Computed values

RPBE//rev-vdW-DF2 gives CdCl2-type NiI2 (R-3m) (remark: open d shells are described poorly without a U; only collinear orders in a small cell were searched) a net magnetic moment per formula unit of 0.00 μB and a largest atomic moment of 1.24 μB. In the lab, it shows an ordered moment of 1.6 μB (for Ni, at 4.2 K).

r2SCAN+rVV10//rev-vdW-DF2 gives RuP (Pnma, no. 62) (remark: has imaginary modes; only collinear orders in a small cell were searched) a net magnetic moment per formula unit of 0.00 μB and a largest atomic moment of 0.28 μB.

optB88-vdW//rev-vdW-DF2 predicts that PdF2 (Pbca, no. 61) (remark: open d shells are described poorly without a U; only collinear orders in a small cell were searched) has a net magnetic moment per formula unit of 0.00 μB and a largest atomic moment of 1.19 μB.

RPBE//rev-vdW-DF2 predicts that MoF3 (R-3c) (remark: has imaginary modes; open d shells are described poorly without a U; only collinear orders in a small cell were searched) has a net magnetic moment per formula unit of 0.00 μB and a largest atomic moment of 2.41 μB. Experimentally, MoF3 (R-3c) has an ordered moment of 3 μB (distorted ReO3 type, for Mo).

rev-vdW-DF2 gives MoBr4 (C2/m, no. 12) (remark: open d shells are described poorly without a U; only collinear orders in a small cell were searched) a net magnetic moment per formula unit of 0.10 μB and a largest atomic moment of 0.09 μB.

rev-vdW-DF2 gives MoCl5 (P-1, no. 2) (remark: has imaginary modes; open d shells are described poorly without a U; only collinear orders in a small cell were searched) a net magnetic moment per formula unit of 1 μB and a largest atomic moment of 0.82 μB.

RPBE//rev-vdW-DF2 gives CdI2-type VI2 (remark: open d shells are described poorly without a U; only collinear orders in a small cell were searched) a net magnetic moment per formula unit of 0.00 μB and a largest atomic moment of 2.69 μB.